Benchmark for NaSmS2 (R-3m)

### Lattice constant a
| source | value | notes |
|---|---|---|
| DFT-LDA | 3.996 Å | calculated |
| experiment | 4.057 Å | powder, diffraction |
| experiment | 4.056 Å | α-NaFeO2 type, X-ray diffraction |

### Lattice constant c
| source | value | notes |
|---|---|---|
| DFT-LDA | 19.13 Å | calculated |
| experiment | 19.87 Å | α-NaFeO2 type, X-ray diffraction |
| experiment | 19.99 Å | powder, diffraction |